Within PET-OMAD-S (machine-learned potential), rhombohedral Ba1 C2 (R-3m, #166) is found to have a cell volume per atom of 18.5 A^3/atom.

tetragonal Ge2 S1 Te1 (P4/nmm, #129) (at 3 GPa) was studied in GGA-PBEsol, where its cell volume per atom equals 21.6 A^3/atom.

orthorhombic Ag2 Cu1 Sn1 (Pmn21, #31) ((001)-plane biaxial strain: -1.2%) was studied in GGA-PBEsol, where its cell volume per atom equals 16.6 A^3/atom.

monoclinic Hf1 O4 Zr1 (Pc, #7) ((001)-plane biaxial strain: -0.5%) was studied in GGA-PBEsol, where its cell volume per atom equals 11.0 A^3/atom.

orthorhombic Ca3 Se1 Si1 (Imma, #74) was studied in GGA-PBEsol, where its cell volume per atom equals 29.9 A^3/atom.

Within r2SCAN+D3(BJ), trigonal In4 S1 Se3 (P3m1, #156) is found to have a cell volume per atom of 28.9 A^3/atom.

Within GGA-PBEsol, GeSi3 (P3m1) (at 8 GPa) is found to have a cell volume per atom of 19.2 A^3/atom.

rhombohedral Au4 Cd1 (R-3m, #166) was studied in PET-MAD-S 1.6 (machine-learned potential), where its cell volume per atom equals 18.2 A^3/atom.

hexagonal Al1 B2 Sb3 (P-6m2, #187) was studied in DFT-LDA, where its cell volume per atom equals 21.7 A^3/atom.

tetragonal Ce3 Hf1 O8 (P4/mmm, #123) was studied in MACE-MPA-0+D3(BJ) (machine-learned potential), where its cell volume per atom equals 12.7 A^3/atom.

Within r²SCAN, cubic KMnF3 (without spin polarization) is found to have a cell volume per atom of 12.5 A^3/atom. In experiments on KMnF3 (Pm-3m), the volume is 14.66 Å³/atom (190 K, diffraction).

Within optB88-vdW, orthorhombic Mo1 Ta1 W2 (Pmmm, #47) is found to have a cell volume per atom of 16.5 A^3/atom.

Cd2SSe (P4/mmm) was studied in PET-OMAD-S (machine-learned potential), where its cell volume per atom equals 21.1 A^3/atom.

rock-salt HfC (Fm-3m) was studied in RPBE, where its cell volume per atom equals 12.8 A^3/atom.

rhombohedral Bi1 Na1 Te2 (R-3m, #166) was studied in MACE-MPA-0 (machine-learned potential), where its cell volume per atom equals 33.6 A^3/atom.

tetragonal Hg2 Se1 Te1 (P-4m2, #115) was studied in revTPSS, where its cell volume per atom equals 32.8 A^3/atom.